Within GGA-PBEsol, monoclinic ordered Mg0.25Zn0.75Se in Pm is found to have an average electron effective mass of 0.11 m_e.
cubic cesium lead zinc fluoride (Cs2PbZnF6) in Fm-3m was studied in GGA-PBEsol, where its lowest zone-center optical phonon frequency (negative if imaginary) equals 66.41 cm-1, its average high-frequency dielectric constant equals 2.938, its n∞ (orientational average) equals 1.714 and its linear birefringence (e-ray index minus o-ray index) equals 0.000.
tetragonal intermetallic Nb2W in I4/mmm was studied in HSE06, where its enthalpy of formation equals -0.02 eV/atom.
Within PET-MAD-S 1.6 (machine-learned potential), In2Ga2Sb3As in P3m1 is found to have a bulk modulus of 47 GPa.
2H-tungsten(IV) selenide in P63/mmc (+3% shear strain between [11-20] and [0001]) was studied in PET-OMat-S+D3(BJ) (machine-learned potential), where its isotropic average of the lattice thermal conductivity tensor at 300 K equals 33.20 W m-1 K-1, its lattice thermal conductivity perpendicular to the c axis at 300 K equals 48.83 W m-1 K-1, its κL along the c axis at 300 K equals 1.960 W m-1 K-1 and its directionally averaged lattice thermal conductivity at 300 K without isotope scattering equals 36.03 W m-1 K-1. In the lab, unstrained WSe2 (P63/mmc) shows a thermal conductivity of 40 W/(m K) (in the basal plane, 295 K, time-domain thermoreflectance) and a thermal conductivity of 2.45 W/(m K) (along c, 295 K, time-domain thermoreflectance).
Within HSE06, orthorhombic intermetallic Cu2Pt in Cmcm is found to have a calculated bandgap energy of 0.00 eV.
Within HSE06, monoclinic InGaAl2P2Sb2 in Pm is found to have a theoretical density of 4.372 g cm⁻³, a mean nearest-neighbour distance of 2.472 Å, a unit-cell edge length a of 6.842 Å, a lattice parameter b of 4.183 Å, a cell parameter along the c axis of 7.219 Å and a ∠(a, c) of the conventional cell of 90.16 °.
Within GGA-PBEsol, orthorhombic barium strontium tin oxide (BaSrSnO4) in Cmcm is found to have a lowest zone-center optical phonon frequency (negative if imaginary) of -79.72 cm-1, an average high-frequency dielectric constant of 4.216 and a n∞ (orientational average) of 2.053.